Q: What does rev-vdW-DF2 give for rhombohedral LaClAt$_{2}$ (R3m, rhombohedral)?
A: The V/N is 39.0 Å³/atom.

Q: What does DFT-PBEsol give for cubic Hf-Ta compound HfTa (Pm$\bar{3}$m, cubic) (-2.25% equibiaxial strain in (001))?
A: The V/N is 19.2 Å³/atom.

Q: What does DFT (r2SCAN) give for Mo4CoNi3Si4 (Pm)?
A: The V/N is 12.5 Å³/atom.

As measured, SF6 (C2/m) at ambient pressure has a volume of 12.64 Å³/atom (diffraction).
Task: estimate the DFT (LDA) result for bcc SF$_{6}$ (at 2 GPa) (remark: doubtful: the pseudopotential, basis or grid may have caused an error).
Answer: V/N 11.5 Å³/atom

Q: What does DFT (r2SCAN) give for rhombohedral yttrium scandium aluminum nitride YScAl$_{2}$N$_{4}$ (R3m, rhombohedral)?
A: The V/N is 10.6 Å³/atom.

Q: What does DFT (r2SCAN) give for rhombohedral sodium rhodium chloride NaRhCl$_{6}$ (R$\bar{3}$, rhombohedral)?
A: The V/N is 23.1 Å³/atom.

Q: What does hybrid DFT (HSE06) give for monoclinic Nb-Mo compound Nb$_{10}$Mo (C2/m, monoclinic) (at 8 GPa)?
A: The V/N is 16.9 Å³/atom.

Task: estimate the PET-OMat-S (machine-learned potential) result for Ti8NiZn3 (P4/mmm).
Answer: V/N 15.9 Å³/atom